DFT results

| formula | space group | system | theory | remark | result | experimental value |
|---|---|---|---|---|---|---|
| Zr2ZnO | Cmcm | - | HSE06 hybrid DFT | - | volume 15.4 Å^3/atom | - |
| ordered Mg2Sn0.5Si0.5O4 | P3m1 | -2% uniaxial strain along [1-100] | HSE06 hybrid DFT | - | calculated min. direct gap 4.806 eV | - |
| CuNbO3 | C2/m | +1% uniaxial strain along [001] | GLLB-SC | - | calculated E_g 3.03 eV | unstrained CuNbO3 (C2/m): band gap = 2.0 eV |
| Ag7Al | I4/mmm | - | GFN1-xTB (tight binding) | - | elastic stiffness constant C44 33.97 GPa; polycrystalline Poisson's ratio ν (Hill average) 0.394; longitudinal wave velocity of the polycrystalline aggregate 3.846 km s⁻¹; polycrystalline transverse sound velocity 1.608 km s⁻¹; elastic Debye temperature θ_D 204.6 K | - |
| GdScSi | I4/mmm | +3% biaxial strain in the (001) plane | DFT (PBEsol) | - | net spin moment 2.62 μB/atom | - |
| FeNi5 | P4/mmm | +3% biaxial strain in the (001) plane, other dimensions held | DFT (PBEsol) | - | net spin moment 0.97 μB/atom | - |
| SrCd2Cl6 | C2/m | - | r2SCAN meta-GGA | - | calculated min. direct gap 4.178 eV | - |
| TcPt3O6 | Cmmm | -3% biaxial strain in the (010) plane | r2SCAN+SOC | - | calculated E_g 0.00 eV | - |
| KRuO3 | R-3 | - | DFT-LDA | doubtful: it includes the strain energy of another functional's geometry | ΔH_f -1.62 eV/atom | - |
| BiTlF6 | R-3 | - | r2SCAN meta-GGA | - | bulk modulus K 17 GPa | - |
| HfTe2I2 | P-1 | - | PET-MAD-S 1.6+D3(BJ) (machine-learned potential) | - | bulk modulus K 20 GPa | - |
| SiP2O6F2 | P-3 | - | DFT-LDA | - | electron effective mass 0.98 mₑ | - |
| ordered Sn0.125Ge0.875 | P-4m2 | - | DFT (PBEsol) | - | ΔH_f 0.02 eV/atom | - |
| FeCuAl | P4/nmm | spins up-up-down-down | r2SCAN meta-GGA | doubtful | relative energy ΔE (FM start = 0) 250.5 meV per Fe atom | - |
| CaBi2TiO6 | R3 | at 8 GPa | DFT (PBEsol) | doubtful | direction-averaged hole mass m_h (harmonic mean) 1.211 mₑ | - |
| C2I4O2Pt2 | C2/c | -2.25% biaxial strain in the (001) plane | r2SCAN+D3(BJ) | doubtful: the result may have an error that comes from the set-up or the analysis | electron effective mass 2.67 mₑ | - |
| NbMo3SSe7 | P3m1 | - | r2SCAN+rVV10 | - | average DOS within approximately ±0.4 eV of the Fermi level 0.218 states/eV per atom | - |
| MgCd4S3Se2 | R3m | - | PET-OMAD-S (machine-learned potential) | - | bulk modulus K 55 GPa | - |
| ordered In0.6Sc0.4N | C2/m | +2% uniaxial strain along [001] | AK13 | - | direction-averaged hole mass m_h (harmonic mean) 0.533 mₑ | - |
| Ta2W2Ir | I4/mmm | - | HSE06 hybrid DFT | - | lowest zone-center optical phonon frequency (negative if imaginary) 99.01 1/cm | - |
| SrTlO6I | P312 | - | r2SCAN-L | doubtful | direction-averaged hole mass m_h (harmonic mean) 5.513 mₑ | - |
| Fe2Co3Sn | P-3m1 | - | MACE-MPA-0 (machine-learned potential) | - | bulk modulus K 192 GPa | - |
| Hf2Ni3Cu3 | R32 | - | MACE-MPA-0 (machine-learned potential) | - | volume 13.8 Å^3/atom | - |
| MgGa2SiN4 | I-42m | - | DFT (PBEsol) | - | elastic Debye temperature θ_D 699.8 K | - |